{"formula": "TiV2B6", "sg": "R-3m", "xc": "GGA-PBE", "net magnetic moment μ [μB/atom]": 0.00}
{"formula": "AgMg2AlS4", "sg": "Pnma", "xc": "HSEsol", "calculated direct band gap [eV]": 3.75, "theoretical density [g/cm^3]": 2.94, "energy relative to competing phases [meV per atom]": 40}
{"formula": "Sr2MgMn2P2O2", "sg": "I4/mmm", "xc": "r2SCAN meta-GGA", "theoretical density [g/cm^3]": 4.43, "energy relative to competing phases [meV per atom]": -14, "crystal binding energy relative to isolated atoms [eV atom⁻¹]": 4.57}
{"formula": "BiCuS2", "sg": "P3m1", "xc": "r2SCAN meta-GGA", "theoretical density [g/cm^3]": 6.48, "energy relative to competing phases [meV per atom]": 26, "crystal binding energy relative to isolated atoms [eV atom⁻¹]": 3.36, "experimental value": "BiCuS2 (emplectite, Pnma): density 6.38 g/cm³ (298 K, specific gravity)"}
{"formula": "CrVI2Br2", "sg": "C2/c", "xc": "r²SCAN+U+rVV10", "calculated direct band gap [eV]": 1.47}
{"formula": "CdS", "sg": "Cmcm", "xc": "GGA-PBE", "atomic volume [Å3/atom]": 25.6, "experimental value": "CdS (F-43m): volume 24.81 Å³/atom (diffraction)"}
{"formula": "YFeO3", "sg": "P63/mmc", "xc": "GGA-PBE", "atomic volume [Å3/atom]": 12.7, "experimental value": "YFeO3 (Pnma): volume 11.19 Å³/atom (diffraction)"}
{"formula": "AgVOF5", "sg": "P4", "xc": "r²SCAN+U+rVV10", "atomic volume [Å3/atom]": 15.2}
{"formula": "cubic MnV2O4", "xc": "GGA-PBE", "atomic volume [Å3/atom]": 10.9, "experimental value": "volume 11.04 Å³/atom (diffraction)"}
{"formula": "Cs2MnCl6", "sg": "Fm-3m", "xc": "r²SCAN+U+rVV10", "calculated direct band gap [eV]": 1.27}
{"formula": "Sr2MnTeO6", "sg": "P21/c", "xc": "r²SCAN+U", "theoretical density [g/cm^3]": 5.78, "energy relative to competing phases [meV per atom]": -42}
{"formula": "FeCr(BO3)2", "sg": "R-3", "case": "transition: Curie", "xc": "r²SCAN disordered spins", "TC^MFA (disordered spins) [K]": 363}
{"formula": "NiVO3", "sg": "C2/m", "xc": "r2SCAN meta-GGA", "calculated energy gap [eV]": 1.22}
{"formula": "Ti3Nb3Ga2B", "sg": "P-62m", "case": "no spin", "xc": "r2SCAN meta-GGA", "formation enthalpy [eV atom⁻¹]": -0.42}
{"formula": "Co3Mn7O16", "sg": "Pm", "xc": "r²SCAN+U", "atomic volume [Å3/atom]": 10.3}
{"formula": "SrTiGe", "sg": "P4/nmm", "xc": "GGA-PBE", "theoretical density [g/cm^3]": 4.13, "energy relative to competing phases [meV per atom]": 134, "crystal binding energy relative to isolated atoms [eV atom⁻¹]": 4.00, "Fermi-level density of states [per eV per atom]": 0.98}
{"formula": "Li2BN2", "sg": "Immm", "xc": "r2SCAN meta-GGA", "formation enthalpy [eV atom⁻¹]": -0.57}
{"formula": "ordered Rb1.5K0.5S", "sg": "P42/mcm", "case": "start: HSE06", "xc": "GW (G0W0@HSE06)", "calculated energy gap [eV]": 4.22}
{"formula": "CsLa4Sb3Se2", "sg": "R3m", "xc": "HSE06 hybrid DFT", "atomic volume [Å3/atom]": 35.8}
{"formula": "Pb2MgIrO6", "sg": "C2/m", "xc": "r2SCAN meta-GGA", "net magnetic moment μ [μB/atom]": 0.00}
{"formula": "SbSF", "sg": "P21", "xc": "HSE06 hybrid DFT", "calculated energy gap [eV]": 2.01}
{"formula": "MnO", "sg": "Pbca", "xc": "r2SCAN meta-GGA", "net magnetic moment μ [μB/atom]": 0.00}
{"formula": "NaLi2YP2", "sg": "P-3m1", "xc": "GGA-PBEsol", "net magnetic moment μ [μB/atom]": 0.00}
{"formula": "SrY2O4", "sg": "Cmcm", "xc": "r2SCAN meta-GGA", "theoretical density [g/cm^3]": 5.26, "crystal binding energy relative to isolated atoms [eV atom⁻¹]": 6.65, "experimental value": "SrY2O4 (Pnma): density 5.28 g/cm³ (ceramic, 298 K, bulk density of sintered sample, 98.8% dense)"}